Simulation summary

Q: What does GGA-PBEsol give for TaV₂N₃ (space group #187)?
A: The V/N is 9 Å³ per atom.

Q: What does PBEsol+D3 give for ZnAl2O4 spinel (space group Fd-3m) (+0.8% uniaxial strain along [001])?
A: The V/N is 9 Å³ per atom.
In experiments on unstrained ZnAl2O4 (Fd-3m), the volume is 9.44 Å³/atom (diffraction).